At the PET-MAD-S 1.6 (machine-learned potential) level, WMoN2 (Pmm2) shows a shear modulus (Hill average) of 117.7 GPa and a Young's modulus (Hill average) of 313.4 GPa.
At the GFN1-xTB (tight binding) level, hcp Ir (P63/mmc) shows a shear modulus (Hill average) of 71.24 GPa, a Young's modulus (Hill average) of 192.0 GPa and an energy relative to the fcc structure of 65.96 meV/atom. Measurements on Ir (Fm-3m) find a Young's modulus of 517 GPa. Measurements on Ir (fcc, Fm-3m) find a shear modulus of 210 GPa (293 K).
At the PET-OMat-S (machine-learned potential) level, diamond cubic Si (Fd-3m) shows a shear modulus (Hill average) of 59.82 GPa, a Young's modulus (Hill average) of 145.8 GPa, an elastic constant C11 of 147.1 GPa, an elastic constant C12 of 55.92 GPa, an elastic constant C44 of 71.74 GPa and a Poisson's ratio (Hill average) of 0.218. As measured, Si (Fd-3m) has a shear modulus of 65.97 GPa (298 K, quasi-isotropic), a Young's modulus of 161 GPa (polycrystal), a C11 of 166 GPa (single crystal, 300 K), a C12 of 63.9 GPa (diamond, 300 K), a C44 of 79.6 GPa (single crystal, 298 K, adiabatic) and a Poisson's ratio of 0.22 (298 K).
According to PBEsol, cubic BaO3Ti has a shear modulus (Hill average) of 116.5 GPa, a Young's modulus (Hill average) of 287.1 GPa, an energy relative to the Pm structure of 3.65 meV/atom, a Poisson's ratio (Hill average) of 0.233 and a longitudinal speed of sound in a polycrystal of 7.356 km/s. When BaO3Ti (Pm-3m) is measured, the Young's modulus is 120 GPa (cubic, ceramic, above Tc). When BaO3Ti (P4mm) is measured, the longitudinal speed of sound is 5.65 km/s (density 5.5 g/cm3). When BaO3Ti (tetragonal, P4mm) is measured, the shear modulus is 67 GPa (293 K, polycrystal average from single-crystal data) and the Poisson's ratio is 0.332 (293 K, polycrystal average from single-crystal data).
At the r2SCAN level, rock-salt MgO shows a shear modulus (Hill average) of 138.2 GPa, a Young's modulus (Hill average) of 326.6 GPa, an elastic constant C11 of 321.1 GPa, an elastic constant C12 of 96.33 GPa and an elastic constant C44 of 158.6 GPa. In the lab, MgO (Fm-3m) shows a shear modulus of 130.2 GPa (experimental value quoted from Sinogeikin and Bass), a Young's modulus of 305 GPa (polycrystal, fully dense), a C11 of 289 GPa (rock-salt), a C12 of 95.4 GPa (single crystal, 298 K) and a C44 of 148 GPa (single crystal, 293 K, ultrasonic).
At the EAM (force field) level, CoFe3Ni8 (Pmmm) shows a shear modulus (Hill average) of 67.84 GPa and a Young's modulus (Hill average) of 178.3 GPa.
At the MACE-MPA-0 (machine-learned potential) level, beta-Sn3N4 (P63/m) shows a shear modulus (Hill average) of 36.58 GPa, a Young's modulus (Hill average) of 100.2 GPa, an energy relative to the I-43d structure of -23.89 meV/atom, a Poisson's ratio (Hill average) of 0.370, a Vickers hardness (empirical estimate) of 5.524 GPa and a longitudinal speed of sound in a polycrystal of 5.560 km/s. In the lab, Sn3N4 (Fd-3m) shows a Vickers hardness of 11 GPa (load 1 N). In the lab, Sn3N4 (γ, spinel, Fd-3m) shows a shear modulus of 64 GPa (nanoindentation).
At the PBEsol level, AlGaN2 (P3m1) shows a shear modulus (Hill average) of 113.0 GPa, a Young's modulus (Hill average) of 284.3 GPa, an elastic constant C11 of 363.2 GPa, an elastic constant C12 of 132.7 GPa and an elastic constant C13 of 97.64 GPa.